Simulation summary

According to PBEsol, hexagonal N5 Nb2 Ta2 V1 (P-6m2) has a lowest zone-center optical phonon frequency (negative if imaginary) of 90.95 1/cm. According to HSE06, rhombohedral Ge1 Mg2 Se6 Si1 (R3) has a hole effective mass (harmonic mean over directions) of 0.476 m₀ and a formation energy referenced to the R-3 phases of MgGeSe<sub>3</sub> and MgSiSe<sub>3</sub> of 1.160 meV atom⁻¹. According to optB88-vdW, tetragonal Co1 Fe2 Si1 (I-4m2) has a total magnetic moment per atom of 1.23 μB per atom. Experimentally, Co1 Fe2 Si1 (F-43m) has a saturation moment per atom of 1.22 μB (polycrystal, 5 K, SQUID magnetometry at 5 T). At the HSE03 level, rhombohedral La1 O1 P1 Zn1 (R-3m) (remark: without LO-TO splitting) shows a highest phonon wavenumber at q = 0 (without LO–TO splitting) of 426 1/cm. At the r2SCAN+D3(BJ) level, CdGa4P4Se (R3m) shows a cell volume per atom of 21.4 Å^3/atom. At the PBEsol level, orthorhombic Br1 Cl1 Cu1 Li4 N1 (Imm2) (biaxially strained by +1% in the (010) plane, cell otherwise fixed) shows an E<sub>strain</sub> of 1.279 meV atom⁻¹ and a mean in-plane normal stress in the tension-positive convention of 1.244 GPa. At the PET-OMat-S (machine-learned potential) level, Fe2Zn2OS3 (C222) shows a cell volume per atom of 16.3 Å^3/atom. At the PBEsol level, tetragonal Ba1 Pd1 Si1 Zn2 (I4mm) shows a lowest zone-center optical phonon frequency (negative if imaginary) of 76.71 1/cm.